Simulation summary

AuSbS2 (#14) was studied in Boltzmann equation in the hybrid HSE06+D3 (remark: relaxed again to a b axis 10% shorter than its try's), where its ratio of κL along the most conductive direction to that along the least conductive at room temperature (Boltzmann transport, HSE06) equals 3.38, its off-diagonal fraction κOD/κL at room temperature from phonon Boltzmann transport at the HSE06 level equals 7.00 %, its average fractional linewidth Γ/ω at room temperature from the HSE06 phonon BTE equals 3.40 %, its LTC in the most thermally resistive direction at room temperature from the phonon Boltzmann equation at the HSE06 level equals 0.89 W/(m K) and its average lattice thermal conductivity at room temperature (HSE06) equals 1.89 W/(m K).
GaMg2AgS4 (#121) was studied in Boltzmann equation in the hybrid HSE06, where its ratio of κL along the most conductive direction to that along the least conductive at room temperature (Boltzmann transport, HSE06) equals 1.12, its LTC in the most thermally resistive direction at room temperature from the phonon Boltzmann equation at the HSE06 level equals 3.39 W/(m K), its average fractional linewidth Γ/ω at room temperature from the HSE06 phonon BTE equals 2.00 % and its average lattice thermal conductivity at room temperature (HSE06) equals 3.7 W/(m K).
Within Boltzmann equation in the hybrid HSE06, Mo2ScO6 (#4) (remark: without scattering by spins) is found to have a ratio of κL along the most conductive direction to that along the least conductive at room temperature (Boltzmann transport, HSE06) of 1.23, a LTC in the most thermally resistive direction at room temperature from the phonon Boltzmann equation at the HSE06 level of 8.69 W/(m K) and an average lattice thermal conductivity at room temperature (HSE06) of 9.61 W/(m K).
Within Boltzmann equation in the hybrid HSE06, Nb2Cu3O8 (#2) (remark: without scattering by spins) is found to have a ratio of κL along the most conductive direction to that along the least conductive at room temperature (Boltzmann transport, HSE06) of 2.79, a LTC in the most thermally resistive direction at room temperature from the phonon Boltzmann equation at the HSE06 level of 3.21 W/(m K) and an average lattice thermal conductivity at room temperature (HSE06) of 6.6 W/(m K). Measurements on it find a thermal conductivity of 6.1 W/(m K) (polycrystal, 95% dense, 295 K, xenon flash).
Within Boltzmann equation in the hybrid HSE06, V4CaO10 (#25) (remark: without scattering by spins) is found to have a ratio of κL along the most conductive direction to that along the least conductive at room temperature (Boltzmann transport, HSE06) of 4.08, a LTC in the most thermally resistive direction at room temperature from the phonon Boltzmann equation at the HSE06 level of 1.53 W/(m K) and an average lattice thermal conductivity at room temperature (HSE06) of 3.89 W/(m K).
Within Boltzmann equation in the hybrid HSE06, FePt2SbO8 (Imm2) (remark: without scattering by spins) is found to have a ratio of κL along the most conductive direction to that along the least conductive at room temperature (Boltzmann transport, HSE06) of 1.58, a LTC in the most thermally resistive direction at room temperature from the phonon Boltzmann equation at the HSE06 level of 27.87 W/(m K) and an average lattice thermal conductivity at room temperature (HSE06) of 35.1 W/(m K).